DFT results

BaZrO3 [Cmmm] | HSE06 | calculated band gap 4.62 eV; vs experiment: BaZrO3 (Pm-3m): band gap = 5.1 eV (powder, UV-vis diffuse reflectance)
KVCl6 [F-43m] | HSE06 | calculated minimum direct band gap 2.005 eV
CdZnSr₄P₂As₂ [Pm, no. 6] | r2SCANh | calculated band gap 1.21 eV
ordered GaP₀.₂As₀.₈ [I4̄m2, no. 119], -1.6% (001) biaxial strain | PBEsol (remark: without LO-TO splitting) | ω_max(Γ) 359 cm^-1